DFT results

hybrid DFT (HSE06) run on HgBi2 [P-3m1] (remark: doubtful: it relaxed to a cell whose proportions differ from the given one's by over 8%) finished: mean atomic volume = 34.4 A^3/atom
DFT (r2SCAN) run on orthorhombic Mo3CAs [Cmcm, orthorhombic] finished: elastic-constant Debye temperature T_D = 384.5 K
DFT (LDA) run on rhombohedral MgSbSe3 [R-3, rhombohedral] finished: mean atomic volume = 25.0 A^3/atom
DFT (r2SCAN) run on hexagonal Al3RuHf2 [P6_3/mmc, hexagonal], +3.6% axial strain along [11-20] at fixed cross-section finished: ⟨d_NN⟩ = 2.730 Å, shortest Ru nearest-neighbour distance = 2.599 Å, distance from ruthenium to the furthest atom in its first coordination sphere = 2.618 Å
HSE03 run on tetragonal CuMnSc2C [P4/mmm, tetragonal] (remark: not the ground state) finished: density of states within about 0.2 eV of the Fermi energy = 0.327 states/eV per atom, degree of spin polarisation around E_F = 23.37 %, largest on-site spin moment = 3.129 μ_B
PBE0 run on monoclinic stannic selenide (SnSe2) [P2_1/c, monoclinic] finished: computed lowest direct band-gap energy E_dir = 3.111 eV [lab value: SnSe2 (CdI2 type, P-3m1): smallest direct gap = 1.62 eV (single crystal, 300 K, forbidden direct transitions, optical absorption edge)]
HSE06+D3(BJ) run on CCl3F3Si [C2/m] finished: computed band gap E_g = 7.75 eV
DFT-PBEsol run on tetragonal Ti2Ta5W [P-4m2, tetragonal] (remark: without LO-TO splitting) finished: highest-frequency Γ mode without LO–TO splitting = 252 1/cm
rMS-RPBEl run on Mg12Zn2In3Ga [P-6], +3% biaxial strain in the (10-10) plane finished: computed band gap E_g = 0.00 eV
HLE17 run on Cd3ZnSe2Te2 [R3m] finished: electron effective mass m* = 0.14 m0
r2SCAN+D3(BJ) run on monoclinic Al3B3N5P [Cm, monoclinic] finished: electron effective mass m* = 0.76 m0
DFT (LDA) run on trigonal manganese ditelluride (MnTe2) [P-3m1, trigonal] finished: magnetic moment per atom = 1.01 μB/atom
DFT (LDA) run on TaWIrPt5 [Amm2] (remark: doubtful: it includes the strain energy of another functional's geometry) finished: formation energy from the elements = -0.46 eV per atom
PET-OMAD-S (machine-learned potential) run on InAl2P2Bi [Imm2] finished: mean atomic volume = 25.3 A^3/atom
DFT-PBEsol run on monoclinic TaBiBa2O6 [C2/m, monoclinic], +3% (010) biaxial strain (remark: doubtful: two programs disagree under PBEsol) finished: strain energy E_s = 18.77 meV per atom
hybrid DFT (HSE06) run on orthorhombic GaAlNAs [Pmm2, orthorhombic], ordering with Pmm2 symmetry, 22% of pairs unlike (remark: doubtful: it includes the strain energy of another functional's geometry) finished: formation energy from the elements = -0.43 eV per atom
DFT (r2SCAN) run on β-CuCNS [R3m, rhombohedral] finished: mean atomic volume = 16.9 A^3/atom [lab value: CuCNS (Pbca): volume = 16.53 Å³/atom (diffraction)]
MACE-MPA-0 (machine-learned potential) run on BaAu2AlGa [Pmm2], +3.6% shear strain between [010] and [001] finished: strain energy E_s = 2.646 meV per atom, τ = 0.999 GPa
DFT-PBEsol run on rhombohedral Ni9Y2Mg [R3m, rhombohedral], +0.75% (10-10) biaxial strain finished: magnetic moment per atom = 0.13 μB/atom
vdW-DF-C09 run on orthorhombic SnAlTi6 [Pmm2, orthorhombic] finished: density of states within about 0.2 eV of the Fermi energy = 0.960 states/eV per atom
DFT (r2SCAN) run on CaTa2Sb2O11 [Cm] finished: ⟨d⟩ from the Ca site to its 6 NNs = 2.425 Å
PBE0-1/3 run on monoclinic HgCd2Mg2Te5 [Cm, monoclinic], +2% (001) biaxial strain finished: computed lowest direct band-gap energy E_dir = 2.631 eV
B3LYP run on rhombohedral Mg3Be2Se2Te3 [R3m, rhombohedral], +2% biaxial strain in (0001), no Poisson relaxation finished: computed lowest direct band-gap energy E_dir = 2.751 eV
DFT-PBEsol run on tetragonal In3Ni4MgCa2 [P-4m2, tetragonal] finished: formation energy from the elements = -0.19 eV per atom
DFT (r2SCAN) run on orthorhombic In8As3Sb5 [C222, orthorhombic] finished: mean atomic volume = 25.8 A^3/atom
EAM (force field) run on trigonal Cu3Al4Co [P3m1, trigonal] (remark: doubtful: it relaxed to a cell whose proportions differ from the given one's by over 8%) finished: compression modulus = 84 GPa
DFT-PBEsol run on trigonal IrMgRbCl6 [P312, trigonal] finished: cell length a = 6.250 Å, lattice parameter c = 7.376 Å, mass per unit volume = 3.425 g/cm3, ⟨d_NN⟩ = 2.459 Å
SevenNet-l3i5 (machine-learned potential) run on tetragonal NiFe2Nb3 [I4/mmm, tetragonal] finished: formation energy from the elements = -0.10 eV per atom
r2SCAN+SOC run on hexagonal AlNb3N2 [P6_3/mmc, hexagonal] finished: density of states within about 0.4 eV of the Fermi energy = 0.573 states/eV per atom
DFT (r2SCAN) run on hexagonal ReUB3 [P6_3/mmc, hexagonal], +2.4% (0001) biaxial strain (remark: without LO-TO splitting) finished: highest-frequency Γ mode without LO–TO splitting = 892 1/cm
DFT-PBEsol run on trigonal Ga2PdPt3Y2 [P3m1, trigonal] finished: elastic modulus C33 = 196.6 GPa, elastic modulus C44 = 50.34 GPa, ν_VRH = 0.348, v_L (polycrystal) = 4.184 km s⁻¹, transverse elastic wave velocity in the polycrystal = 2.018 km s⁻¹, elastic-constant Debye temperature T_D = 256.6 K
HSE06+D3 run on ZnSe [R-3m] finished: mass per unit volume = 4.760 g/cm3, ⟨d_NN⟩ = 2.443 Å, cell length a = 4.044 Å, lattice parameter c = 21.34 Å, ⟨d⟩ from the Zn site to its 4 NNs = 2.491 Å [lab value: ZnSe (zincblende, F-43m): density = 5.27 g/cm³]